Simulation summary

half-Heusler NbFeBi
functional: DFT-PBEsol
volume: 18 Å³/atom

ZrS2 (zirconium(IV) sulfide) [Fm-3m]
functional: DFT-PBEsol
volume: 20 Å³/atom

LiNbO3-type lithium tantalate, started as R3c
functional: DFT-PBE
volume: 11 Å³/atom
measured: volume = 10.57 Å³/atom (293 K, diffraction)

YTiZr2 [P3m1]
functional: DFT-PBE
volume: 24 Å³/atom

MgZn4SnO6 [P3m1]
functional: MACE-MPA-0 (machine-learned potential)
volume: 13 Å³/atom

ordered Hf0.5Zr0.5N [C2/m]
functional: DFT-PBE
volume: 12 Å³/atom

ThGa2 [P6/mmm], +0.75% biaxial strain in the (0001) plane
functional: DFT-PBEsol
volume: 22 Å³/atom
measured: unstrained ThGa2 (P6/mmm): volume = 22.17 Å³/atom (diffraction)

ordered Hf0.5Ti0.5O2 [P2/c]
functional: SevenNet-l3i5+D3(BJ) (machine-learned potential)
volume: 13 Å³/atom

Zr2Nb3N5 [R-3m], at 3 GPa
functional: DFT-r2SCAN
volume: 11 Å³/atom

cubic STO, -2% biaxial strain in the (001) plane
functional: PET-OMAD-S (machine-learned potential)
volume: 11 Å³/atom
measured: unstrained SrTiO3 (Pm-3m): volume = 11.85 Å³/atom (diffraction)

LiMgPdCd [F-43m]
functional: DFT-r2SCAN
volume: 17 Å³/atom

Ti (titanium) [P6/mmm]
functional: DFT-PBEsol
volume: 16 Å³/atom
measured: Ti (P63/mmc): volume = 17.64 Å³/atom (diffraction)